Calculated properties

Q: What does HSE06@PBE give for 4H-ZnS (with +1.6% equibiaxial strain applied parallel to (0001))?
A: The calculated widest gap near the Fermi level is 3.285 eV and the calculated gap between filled and empty levels is 3.285 eV.
Experimentally, unstrained ZnS (4H, P63mc) has a band gap of 3.85 eV.

Q: What does HSE03 give for alpha-KHF2 (space group I4/mcm)?
A: The calculated widest gap near the Fermi level is 9.125 eV and the calculated gap between filled and empty levels is 9.125 eV.

Task: estimate the HSE06 result for substitutional Pb on the Sb site in SbFeO3 (space group R3c) (1 out of 6).
Answer: calculated widest gap near the Fermi level 1.230 eV and calculated gap between filled and empty levels 0.000 eV

Q: What does HSE06 give for Cl substituting for Se in a sheet of MoSSe (25% Cl) (remark: doubtful: the moment doesn't fit the electron count, so bands are partly filled on this k-mesh)?
A: The calculated widest gap near the Fermi level is 0.989 eV, the calculated gap between filled and empty levels is 0.000 eV, the net spin moment of the cell is 0.556 μB and the largest spin moment on one atom is 0.320 μB.

Task: estimate the r2SCAN result for neutral interstitial F in SiO2 (space group P1) (cell size N_atoms = 24).
Answer: calculated widest gap near the Fermi level 4.544 eV and calculated gap between filled and empty levels 1.856 eV
When undoped SiO2 (phase not stated) is measured, the band gap is 8.6 eV (bulk).

Q: What does r2SCAN+D3(BJ)-ATM give for substitutional F on the O site (3-fold site) in MgZnGe2O6 (space group R3) (1 out of 24)?
A: The calculated widest gap near the Fermi level is 3.441 eV and the calculated gap between filled and empty levels is 0.000 eV.

Task: estimate the optB88-vdW result for a neutral P vacancy (site 1 of 3) in a sheet of SiP (36-atom cell).
Answer: calculated widest gap near the Fermi level 0.685 eV and calculated gap between filled and empty levels 0.000 eV

Task: estimate the mBJ result for Li2ZrTeO6 (space group R3).
Answer: calculated widest gap near the Fermi level 3.935 eV and calculated gap between filled and empty levels 3.935 eV
When it is measured, the band gap is 4.06 eV.

Q: What does PBE give for ordered Ge0.375Si0.625 (space group Pm)?
A: The calculated widest gap near the Fermi level is 0.416 eV and the calculated gap between filled and empty levels is 0.416 eV.

Q: What does HSEsol give for ilmenite-type NiTiO3 (remark: not the ground state)?
A: The calculated widest gap near the Fermi level is 3.860 eV, the calculated gap between filled and empty levels is 3.860 eV and the largest spin moment on one atom is 1.681 μB.
Measurements on it find an ordered moment of 2.25 μB (powder, for Ni, neutron diffraction).

Task: estimate the LDA result for substitutional Sn on the In site (next to 1 In and 3 S) in In3GaSe3S (space group P3m1) (ε_biaxial = -2%, strain plane (0001) in the ordered-cell basis, Sn doping level 8.33%).
Answer: calculated widest gap near the Fermi level 0.264 eV and calculated gap between filled and empty levels 0.000 eV

Task: estimate the PBEsol0 result for a neutral vacancy on the Si sublattice (4-fold site) in OsSi (space group R3) (+1% biaxial strain in the (111) plane, 32-atom supercell).
Answer: calculated widest gap near the Fermi level 0.240 eV and calculated gap between filled and empty levels 0.000 eV
Experiment gives undoped OsSi (cubic FeSi type, P213) a band gap of 0.34 eV (300 K).

Q: What does PBEsol0 give for ordered AlP0.4As0.6 (space group R3m)?
A: The calculated widest gap near the Fermi level is 2.624 eV and the calculated gap between filled and empty levels is 2.624 eV.

Q: What does PBE give for a neutral vacancy on the I sublattice (next to 1 Ag and 3 Cu) in AgCuI2 (space group P3m1) (cell size N_atoms = 36)?
A: The calculated widest gap near the Fermi level is 0.510 eV and the calculated gap between filled and empty levels is 0.000 eV.

Task: estimate the PBEsol result for substitutional Bi on the Mg site in MgGaAlO4 (space group Imma) (1 out of 4).
Answer: calculated widest gap near the Fermi level 2.036 eV and calculated gap between filled and empty levels 0.000 eV

Task: estimate the PBE+D3(BJ) result for a neutral S antisite on the Sn site in SnSSe (space group P21/m) (cell size N_atoms = 24).
Answer: calculated widest gap near the Fermi level 0.711 eV and calculated gap between filled and empty levels 0.711 eV
As measured, SnSSe (alloy, P-3m1) has a band gap of 1.59 eV (nanostructure, diffuse reflectance).

Task: estimate the LAK result for B23SiAs4 (space group Cm).
Answer: calculated widest gap near the Fermi level 2.495 eV and calculated gap between filled and empty levels 0.000 eV

Q: What does LDA give for substitutional Si on the Al site in GaAlO3 (space group R32) (1 out of 8)?
A: The calculated widest gap near the Fermi level is 3.327 eV and the calculated gap between filled and empty levels is 0.000 eV.
In the lab, GaAlO3 (alloy, R-3c) shows a band gap of 6.45 eV (film, XPS energy-loss onset).

Q: What does vdW-DF-cx give for neutral interstitial Cu in monoclinic LaTaO4 (cell size N_atoms = 24)?
A: The calculated widest gap near the Fermi level is 2.316 eV and the calculated gap between filled and empty levels is 0.000 eV.

Task: estimate the r2SCAN result for a neutral vacancy on the P sublattice (site 1 of 2) in ordered AlP0.75As0.25 (space group Amm2) (cell size N_atoms = 32).
Answer: calculated widest gap near the Fermi level 0.893 eV and calculated gap between filled and empty levels 0.000 eV

Q: What does HSE06@PBE give for InGaAl2O6 (space group Cm)?
A: The calculated widest gap near the Fermi level is 4.495 eV and the calculated gap between filled and empty levels is 4.495 eV.

Q: What does HSEsol give for substitutional In on the Ge site in GeSi2N4 (space group P21/m) (1 out of 4)?
A: The calculated widest gap near the Fermi level is 4.098 eV, the calculated gap between filled and empty levels is 0.000 eV and the largest spin moment on one atom is 0.272 μB.

Q: What does PW91 give for In5AlP6 (space group P1)?
A: The calculated widest gap near the Fermi level is 1.095 eV and the calculated gap between filled and empty levels is 1.095 eV.

Task: estimate the LDA result for a neutral Ge antisite on the Si site (next to 3 Ge and 1 Si) in ordered Si0.5Ge0.5 (space group Pmc21) (cell size N_atoms = 24).
Answer: calculated widest gap near the Fermi level 0.519 eV and calculated gap between filled and empty levels 0.519 eV
In experiments on Si0.5Ge0.5 (alloy, amorphous), the optical gap is 1.45 eV (film, hydrogenated a-Si,Ge:H, about 50 at.% Ge, glow discharge, Tauc plot).